Calculated properties

Calculations on Sr₂MgTeO₆ (space group C2/m, No. 12) with MACE-MPA-0+D3(BJ) (machine-learned potential) yield a volume of 13 Å³/atom.

Calculations on A15 V₃Ga (space group Pm3̄n, No. 223) (under +5.4% shear between [110] and [001]) with r2SCAN yield a density of states within about 0.2 eV of the Fermi level of 1.540 states/eV per atom, an energy relative to the unstrained cell of 1.573 meV/atom and a shear stress of 1.175 GPa.

Calculations on InGaS₂ (space group Pmn2₁, No. 31) (uniaxially strained by -0.8% along [010]) with PET-OMat-S (machine-learned potential) (remark: doubtful: it relaxed to a cell whose proportions differ from the given one's by over 8%) yield a volume of 26 Å³/atom.

With r2SCAN, we obtain for Mg₃RhGa₂ (space group Immm, No. 71) (remark: without LO-TO splitting) a highest zone-center phonon of 296 cm-1.

Calculations on TaNb₆Au (space group Pm3̄, No. 200) with MACE-MPA-0 (machine-learned potential) (remark: without LO-TO splitting) yield a highest zone-center phonon of 188 cm-1.

With r2SCAN, we obtain for Ca₄GaSn (space group P4/mmm, No. 123) a density of states within about 0.2 eV of the Fermi level of 0.974 states/eV per atom, a Drude plasma energy (mean over directions) of 1.987 eV, a Drude plasma energy (in the basal plane) of 2.351 eV, a Drude plasma energy (along c) of 0.888 eV, a resistivity times mean free path, ρλ (mean over directions) of 30.25 10⁻¹⁶ Ω m² and a resistivity times mean free path, ρλ (in the basal plane) of 23.17 10⁻¹⁶ Ω m².

With r2SCAN, we obtain for L12 TiPd3 (space group Pm-3m) (-1.5% uniaxial strain along [111]) a lattice constant a of 3.884 Å, a density of 10.41 g/cm³, a mean distance to the nearest neighbour of 2.729 Å, a shortest distance from Ti to its first shell of neighbours of 2.729 Å, a longest distance from Ti to its first shell of neighbours of 2.764 Å and a mean transverse strain of 0.395 %. In experiments on unstrained TiPd3 (Pm-3m), a = 3.82 Å (diffraction).

With GFN1-xTB (tight binding), we obtain for rhombohedral graphite (C) (space group R-3m) (at 2 GPa) a volume of 8 Å³/atom. As measured, C (R-3m) at ambient pressure has a volume of 8.74 Å³/atom (diffraction).

With MS1, we obtain for HfGeO4 (space group I41/amd) a computed band gap of 4.8 eV.

With PBEsol, we obtain for Ni₄N (space group Pm3̄m, No. 221) ((001) biaxial strain, ε = -1.6%) a magnetic moment of 0.3 μB/atom.

Calculations on YAgNiB₂C (space group I4̄m2, No. 119) with PBEsol (remark: without LO-TO splitting) yield a highest zone-center phonon of 1395 cm-1.

Calculations on SrAl₂Te₄ (space group I422, No. 97) with SCAN yield a computed smallest direct gap of 1.979 eV.

With PET-MAD-S 1.6 (machine-learned potential), we obtain for BeCd3Se4 (space group I-42m) (remark: without LO-TO splitting) a highest zone-center phonon of 450 cm-1.

Calculations on In4AlPAs4 (space group R3m) with r2SCAN yield a volume of 27 Å³/atom.

With LDA, we obtain for BSF (space group R3m, No. 160) a volume of 13 Å³/atom.

With r2SCAN, we obtain for Sr₃BaS₄ (space group Pm3̄m, No. 221) a static dielectric constant of 12.

Calculations on Sr₃Se₂Te (space group P3̄m1, No. 164) with PET-OMAD-S (machine-learned potential) yield a lowest optical phonon at the zone centre (negative if imaginary) of 70.69 cm⁻¹, a mean lattice thermal conductivity at 300 K of 6.407 W/(m K), a lattice thermal conductivity across the c axis at 300 K of 6.409 W/(m K), a lattice thermal conductivity along the c axis at 300 K of 6.403 W/(m K) and a mean lattice thermal conductivity at 300 K with a single isotope of each element of 6.598 W/(m K).

With TM, we obtain for Zr₈FeNiCo₂ (space group P422, No. 89) a volume of 18 Å³/atom.

With PBEsol, we obtain for Cd₄Zn₂SSe₅ (space group P3m1, No. 156) a volume of 26 Å³/atom.

Calculations on KNa₂Hg₃SbP (space group R3m, No. 160) (at the lattice parameters of KNa₂Au₃SbP) with WC yield a density of states within about 0.2 eV of the Fermi level of 0.625 states/eV per atom.

Calculations on La₂GaAl₂Ge (space group P6̄m2, No. 187) ((0001) biaxial strain, ε = +0.5%) with HISS+SOC yield a density of states within about 0.2 eV of the Fermi level of 0.351 states/eV per atom, an energy relative to the unstrained cell of 0.769 meV/atom and a mean in-plane stress, positive in tension of 0.981 GPa.

Calculations on NaRhSe₂ (space group R3m, No. 160) with r2SCAN yield a lattice constant a of 3.769 Å, a lattice constant c of 20.13 Å, a density of 5.710 g/cm³ and a mean distance to the nearest neighbour of 2.642 Å.

With PBEsol, we obtain for Ga₃InP₃Sb (space group Amm2, No. 38) a formation energy of -0.3 eV/atom.

Calculations on ZrVN (space group P3m1, No. 156) with r2SCAN yield a resistivity at 300 K of 42 μΩ cm.